First-principles data

Ba2PCl (R-3m), +4.5% uniaxial strain along [1-100] by DFT-LDA (remark: doubtful) -> average high-frequency dielectric constant 6.495, n∞ (orientational average) 2.549
TiO₂ (Fd3̄m), (001)-plane biaxial strain: +2.25% by DFT (PBE) -> average high-frequency dielectric constant 3.189, n∞ (orientational average) 1.786, optical birefringence (extraordinary minus ordinary) -0.053 [expt.: unstrained TiO2 (phase not stated): refractive index 2.7 (in the visible); unstrained TiO2 (rutile, P42/mnm): electronic permittivity 7.37 (weighted mean over directions), size of the birefringence 0.2869 (at 589 nm, 298 K)]
Cs₃BrI₂ (I4/mmm), -2.25% biaxial strain in (001), no Poisson relaxation by DFT (PBE) -> average high-frequency dielectric constant 2.848
GaAl₂As₃ (P3m1) by DFT (PBEsol) (remark: doubtful) -> average high-frequency dielectric constant 11.04, n∞ (orientational average) 3.322
B1 MgTe by DFT (PBEsol) -> average high-frequency dielectric constant 8.888
MgZn3O4 (Pmm2), +1.5% biaxial strain in the (001) plane by DFT (PBE) (remark: doubtful) -> average high-frequency dielectric constant 4.487, n∞ (orientational average) 2.118
MgCd₂ZnTe₄ (P3m1) by DFT (PBEsol) (remark: doubtful) -> average high-frequency dielectric constant 7.943, n∞ (orientational average) 2.818
hexagonal La2O3 (P-3m1), -2% biaxial strain in the (0001) plane by DFT (PBE) -> average high-frequency dielectric constant 4.773 [expt.: unstrained La2O3 (P-3m1): electronic permittivity 4 (from refractive index squared)]
tetragonal perovskite PbTiO₃, -1.5% strain applied along the [001] axis by DFT (PBEsol) -> average high-frequency dielectric constant 6.292, n∞ (orientational average) 2.508, optical birefringence (extraordinary minus ordinary) -0.070 [expt.: unstrained PbTiO3 (P4mm): electronic permittivity 6.25, refractive index 2.668 (ceramic, at 633 nm, 300 K, ellipsometry)]
wurtzite CdS (P6₃mc), (0001)-plane biaxial strain: +0.8% by DFT (PBE) (remark: doubtful) -> average high-frequency dielectric constant 6.133, n∞ (orientational average) 2.477 [expt.: unstrained CdS (wurtzite, P63mc): electronic permittivity 5.4, refractive index 2.506 (at 589 nm, 293 K)]
Al₃BN₄ (P4̄3m), (001)-plane biaxial strain: +2.4% by DFT (PBE) -> average high-frequency dielectric constant 4.895, n∞ (orientational average) 2.213, optical birefringence (extraordinary minus ordinary) 0.001
NaH (Fm-3m), +0.5% biaxial strain in the (001) plane by AM05 -> average high-frequency dielectric constant 3.214, n∞ (orientational average) 1.793, optical birefringence (extraordinary minus ordinary) -0.004 [expt.: unstrained NaH (B1, Fm-3m): refractive index 1.47 (at 589 nm)]
double perovskite Sr2AlTaO6 (Fm-3m) by DFT (PBE) -> average high-frequency dielectric constant 4.340, n∞ (orientational average) 2.083, optical birefringence (extraordinary minus ordinary) 0.000, lowest Γ-point phonon frequency excluding acoustic modes (imaginary reported as negative) -35.53 cm-1
vacancy-ordered double perovskite Rb₂PdCl₆ by DFT-LDA (remark: doubtful) -> average high-frequency dielectric constant 3.503, n∞ (orientational average) 1.872
CaO by DFT (PBEsol) -> average high-frequency dielectric constant 3.852, n∞ (orientational average) 1.963, optical birefringence (extraordinary minus ordinary) 0.000 [expt.: electronic permittivity 3.4 (square of refractive index), refractive index 1.84 (lime, average index)]
gamma-Si₃N₄ by PBE+D3(BJ) -> average high-frequency dielectric constant 5.245 [expt.: Si3N4 (phase not stated): electronic permittivity 4]